Simulation summary

According to PET-MAD-S 1.6 (machine-learned potential), LiCuClBr (space group P3m1) (remark: without LO-TO splitting) has a highest phonon wavenumber at q = 0 (without LO–TO splitting) of 371 cm⁻¹.
At the DFT-LDA level, monoclinic Hg6S2SeTe3 (space group Cm, no. 8) (biaxial ε∥ = -1%, (001) plane) shows a longest Se–neighbour distance in the first coordination sphere of 2.702 Å and an εzz (z normal to the (001) plane) of 1.210 %.
At the PBE+U level, trigonal KVRe2O8 (space group P-3m1, no. 164) shows an enthalpy of formation of -2.17 eV atom⁻¹.
According to GGA-PBEsol, orthorhombic Co3Ru2PtSi3 (space group Amm2, no. 38) has a magnetic moment of 0.46 μB per atom.
According to r²SCAN, rhombohedral Cd2Hg2ZnTe5 (space group R3m, no. 160) has an a-axis length of 4.577 Å, a lattice parameter c of 56.23 Å, a density ρ of 6.492 g cm⁻³ and a mean nearest-neighbor separation of 2.785 Å.
As measured, unstrained Fe0.25Ni0.75 (Pm-3m) has an ordered moment of 3.1 μB (single crystal, for Fe, 300 K, atomically ordered, neutron scattering). At the GGA-PBEsol level, awaruite (FeNi3) (biaxial ε∥ = +1%, (001) plane) shows a N(E) within ~0.2 eV of EF of 0.762 states/eV per atom, a spin polarization near the Fermi level of -59.13 %, a largest on-site spin moment of 2.839 Bohr magnetons, a strain energy per atom of 1.791 meV atom⁻¹ and an average in-plane stress (σxx + σyy)/2 (tensile > 0) of 2.736 GPa.
At the GGA-PBEsol level, cubic HgSn2 (space group Fm-3m, no. 225) (remark: doubtful) shows a N(E) within ~0.2 eV of EF of 0.372 states/eV per atom and a Fermi velocity averaged over the Fermi surface of 7.230 10⁵ m/s.
At the GGA-PBEsol level, orthorhombic SnSiO4 (space group Cmmm, no. 65) shows a minimum optical phonon frequency ω_min at the Γ point (imaginary modes negative) of 134.1 cm⁻¹.
Experimentally, CdTe (F-43m) has a Poisson's ratio of 0.4, a longitudinal speed of sound of 3.08 km/s and a Debye temperature of 164 K (from elastic constants). Experimentally, CdTe (zincblende, F-43m) has a transverse speed of sound of 1.7 km/s (300 K). At the r2SCAN+SOC level, wurtzite CdTe (space group P63mc) shows an elastic stiffness constant C44 of 11.45 GPa, a ν_VRH of 0.347, a polycrystalline longitudinal sound velocity of 3.204 km s⁻¹, a transverse sound velocity vt of the polycrystalline aggregate of 1.550 km s⁻¹ and an elastic Debye temperature θD of 158.1 K.
According to GGA-PBEsol, trigonal Ta2Nb3VN6 (space group P3m1, no. 156) ([1-100] axis strained uniaxially by +1%) has a mean atomic volume of 10.4 Å³/atom.
At the DFT-LDA level, rhombohedral InAlPBi (space group R3m, no. 160) (biaxial ε∥ = -3%, (0001) plane) shows a mean atomic volume of 26.4 Å³/atom.
At the GFN1-xTB (tight binding) level, In3AlGa2N6 (space group P31m) (-3% uniaxial strain along [0001]) shows a mean atomic volume of 14.7 Å³/atom.
According to optB88-vdW+U, orthorhombic LiCuHgI4 (space group P222, no. 16) has a hole effective mass (harmonic mean over directions) of 0.576 m_0.
According to GGA-PBEsol, hexagonal BaSrMn2O6 (space group P-6m2, no. 187) (AFM, alternating (0001) planes) has a largest on-site spin moment of 2.380 Bohr magnetons and an energy relative to the FM-initialized state of -288.7 meV per Mn atom.
According to LAK, Ca2GeO4 (space group P-3m1) (remark: doubtful: it includes the strain energy of another functional's geometry) has a ΔE relative to P21/c of 162.2 meV atom⁻¹.
According to GGA-PBEsol, orthorhombic TiWAl6 (space group Cmmm, no. 65) has a mean atomic volume of 15.1 Å³/atom.
According to GGA-PBEsol, GaAlNP (space group P3m1) (-1% biaxial strain in the (0001) plane) has an εzz (z normal to the (0001) plane) of 0.478 %.
According to vdW-DF-cx, orthorhombic Mn3Ru3Ge2 (space group Amm2, no. 38) (same cell size and shape as Mn3Co3Ge2) has a N(E) within ~0.2 eV of EF of 1.021 states/eV per atom, a spin polarization near the Fermi level of 17.82 % and a largest on-site spin moment of 1.936 Bohr magnetons.
At the PET-MAD-S 1.6 (machine-learned potential) level, rocksalt ScS (space group Fm-3m, no. 225) (remark: without LO-TO splitting) shows a highest phonon wavenumber at q = 0 (without LO–TO splitting) of 324 cm⁻¹.
At the PBEsol+D3 level, CdHgPCl (space group Pmm2) (+1.2% biaxial strain in the (010) plane) (remark: doubtful) shows a hole effective mass (harmonic mean over directions) of 0.487 m_0.
According to GGA-PBE, orthorhombic Co3Ni3Cd2N2 (space group Pmmm, no. 47) ([100] axis strained uniaxially by +1.5%) has a N(E) within ~0.2 eV of EF of 0.835 states/eV per atom, a spin polarization near the Fermi level of -50.09 % and a largest on-site spin moment of 1.080 Bohr magnetons.
At the DFT-LDA level, orthorhombic PbHgO2 (space group Pmma, no. 51) shows a N(E) within ~0.2 eV of EF of 0.226 states/eV per atom.
At the MACE-MPA-0 (machine-learned potential) level, monoclinic PdNi7Ge4Si4 (space group Pm, no. 6) ((001) biaxial strain, ε∥ = +2.25%, ε⊥ = 0) shows a strain energy per atom of 11.43 meV atom⁻¹ and an average in-plane stress (σxx + σyy)/2 (tensile > 0) of 5.791 GPa.
At the DFT-LDA level, cubic MoCo2 (space group Fd-3m, no. 227) ([001] axis strained uniaxially by +1.5%) shows a N(E) within ~0.2 eV of EF of 1.816 states/eV per atom and a largest on-site spin moment of 0.000 Bohr magnetons.
At the SevenNet-l3i5 (machine-learned potential) level, rhombohedral Y2Sc2AlN5 (space group R3m, no. 160) shows a mean atomic volume of 12.2 Å³/atom.
At the r²SCAN level, filled skutterudite LaRu4P12 (biaxial ε∥ = -0.5%, (001) plane) (remark: doubtful) shows a N(E) within ~0.4 eV of EF of 0.162 states/eV per atom.
At the HSEsol level, monoclinic ScInAlN3 (space group P2_1, no. 4) (remark: doubtful: it includes the strain energy of another functional's geometry) shows a ΔE relative to the Cc configuration of 0.357 meV atom⁻¹.
According to DFT-LDA, L11 CuPt (space group R-3m) (on the lattice of RhPt) has a N(E) within ~0.2 eV of EF of 0.442 states/eV per atom and a Fermi velocity averaged over the Fermi surface of 7.326 10⁵ m/s.
According to PET-OMAD-S (machine-learned potential), KNaAl2Te4 (space group I422) (+3% uniaxial strain along [001], other dimensions held) (remark: without LO-TO splitting) has a highest phonon wavenumber at q = 0 (without LO–TO splitting) of 324 cm⁻¹.
According to GGA-PBE, monoclinic Ba2ZrRuO6 (space group C2/m, no. 12) (same cell size and shape as Sr2ZrRuO6) has a N(E) within ~0.2 eV of EF of 0.253 states/eV per atom, a spin polarization near the Fermi level of -95.26 % and a largest on-site spin moment of 1.379 Bohr magnetons.
As measured, unstrained TaNO (P21/c) has a band gap of 2.4 eV (powder, diffuse reflectance). At the HSE06@PBE level, β-TaNO ([001] axis strained uniaxially by -1.2%) shows a theoretical bandgap of 3.28 eV.
At the GGA-PBE level, PbZn6S7 (space group R3m) shows a hole effective mass (harmonic mean over directions) of 0.550 m_0.